First-principles data

Sc3InAl2N6 [P-3m1] | DFT (r2SCAN) | Debye temperature from elastic constants: 782.8 K
anti-NiAs-type niobium nitride, 5 GPa | DFT (PBEsol) | Debye temperature from elastic constants: 766.6 K [measured: NbN (hexagonal epsilon-NbN, P63/mmc) at ambient pressure: Debye temperature 738 K (ceramic, 300 K, from elastic constants, ultrasonic interferometry)]
Sr<sub>2</sub>PtH<sub>4</sub> [I4/mmm, tetragonal] | DFT (PBEsol) | Debye temperature from elastic constants: 283.0 K
MgNi<sub>2</sub>Ga [P4/mmm, tetragonal] | DFT (r2SCAN) | Debye temperature from elastic constants: 406.6 K
Cs<sub>2</sub>ZnSn [Cmcm, orthorhombic] | SevenNet-l3i5 (machine-learned potential) (remark: doubtful: it relaxed to a cell whose proportions differ from the given one's by over 8%) | Debye temperature from elastic constants: 93.77 K
MgZn<sub>2</sub>Sc<sub>2</sub>O<sub>6</sub> [R3m, rhombohedral] | DFT (PBEsol) | Debye temperature from elastic constants: 513.7 K
Ga2AlN2P [Imm2] | PET-MAD-S 1.6 (machine-learned potential) | Debye temperature from elastic constants: 583.8 K
beta-lutetium pyrosilicate | DFT (r2SCAN) | Debye temperature from elastic constants: 473.2 K